DFT results

| Crystal | Symmetry | System | Method | Remark | Magnetic moment [μB/atom] | expt. |
|---|---|---|---|---|---|---|
| beta-MnO2 | P42/mnm | - | DFT (PBEsol) | not the ground state | 1.0 | - |
| Ni | Fm-3m | (111) surface, 6.0 Å film | DFT (r2SCAN) | doubtful | 0.7 | - |
| iron rhodium | - | (110)-oriented film, approximately 8 Å thick, with Ti on the outermost Fe sites | DFT (r2SCAN) | - | 1.0 | - |
| CrMnAlSb | P21 | (001) surface, 5.0 Å film | optB88-vdW | - | 1.6 | - |
| trigonal chromium iron telluride (CrFeTe2) | P-3m1, #164 | (10-10) face, 3.5 Å thick layer | DFT (PBEsol) | - | 1.4 | - |
| monoclinic manganese arsenide (Mn3As2) | C2/m, #12 | - | DFT (PBEsol) | - | 1.1 | saturation moment per atom = 0.1938 μB (magnetometry) |
| VSSe | P63mc | sheet, 1 layer | DFT-LDA | - | 0.2 | - |
| C40 VSi2 | P6222 | (0001) surface, 8.4 Å film | DFT-LDA | - | 0.2 | - |
| monoclinic VCrP2Se8 | C2, #5 | two-dimensional structure, 1 monolayer | r2SCAN+rVV10 | - | 0.4 | - |
| cubic zinc copper aluminum oxide (ZnCuAl4O8) | F-43m, #216 | - | DFT (r2SCAN) | - | 0.1 | - |
| cubic elpasolite Rb2KCrF6 | - | - | DFT (PBE) | - | 0.3 | - |
| (100) monoclinic intermetallic MnFe5 surface | C2/m, #12 | 3.4 Å thick layer | WC | - | 2.4 | - |
| orthorhombic BaSrZrRuO6 | Pmmm, #47 | - | DFT (PBEsol) | doubtful | 0.1 | - |
| tetragonal strontium nickel molybdate | I4/m, #87 | - | DFT (PBE) | not the ground state | 0.2 | - |
| tetragonal manganese iron telluride (MnFeTe2) | P-4m2, #115 | - | DFT-LDA | - | 1.0 | - |
| intermetallic PdNi | - | (100)-oriented film, roughly 13 Å in thickness, corresponding to a {111} face of the cubic parent | DFT (PBEsol) | - | 0.5 | - |
| orthorhombic manganese ruthenium platinum phosphide (Mn2RuPtP2) | Pmn21, #31 | (100) face, 7.3 Å thick layer | DFT (PBEsol) | - | 1.0 | - |
| L10 NiPt | P4/mmm | (101) surface, 4.3 Å film | DFT (r2SCAN) | - | 0.8 | - |
| orthorhombic intermetallic FePt3 | Pmmm, #47 | - | DFT (PBE) | - | 1.0 | FePt3 (disordered fcc, Fm-3m): saturation moment per atom = 1 μB (disordered by cold working, low temperature) |
| orthorhombic Ni2PClBr2 | Pmm2, #25 | - | PBE+D3(BJ) | - | 0.2 | - |
| hafnium cobalt silicide (HfCoSi) | - | (110)-oriented film, thickness ≈ 8 Å, indices referred to the ordered cell, Ni substituted for the outermost Co | DFT (PBE) | - | 0.0 | - |
| monoclinic hafnium vanadium sulfide (HfVS4) | P2/m, #10 | - | PBE+D3(BJ) | - | 0.2 | - |
| monoclinic HfNbZrTiO8 | Pm, #6 | - | DFT (r2SCAN) | - | 0.1 | - |
| tetragonal intermetallic YMnAl | P4/nmm, #129 | - | DFT (r2SCAN) | - | 1.0 | - |
| orthorhombic vanadium niobium oxide (VNbO4) | Imm2, #44 | (100) face, 8.0 Å thick layer | optB88-vdW | - | 0.3 | - |
| tetragonal lithium manganese arsenide (LiMnAs) | P4/nmm, #129 | (100) face, 5.7 Å thick layer | DFT (r2SCAN) | not the ground state | 0.9 | - |
| tetragonal magnesium iron oxide (MgFe2O3) | I4/mmm, #139 | - | DFT (PBE) | - | 1.3 | - |
| orthorhombic HfZrVTiO8 | Cmm2, #35 | - | DFT (PBE) | - | 0.1 | - |
| rhombohedral manganese bismuth telluride (MnBi2Te4) | R-3m, #166 | two-dimensional structure, 1 monolayer | vdW-DF-C09 | - | 0.7 | - |
| NiAs-type chromium monotelluride | P63/mmc, #194 | - | RPBE | - | 2.0 | saturation moment per atom = 1.2 μB (hexagonal pyrrhotite structure, 0 K) |
| bcc iron | Im-3m, #229 | - | optB88-vdW | - | 2.2 | saturation moment per atom = 2.2 μB (bcc, 0 K) |
| alpha-titanium trichloride | R-3, #148 | two-dimensional structure, 2-layer slab | PBE+D3(BJ) | - | 0.2 | - |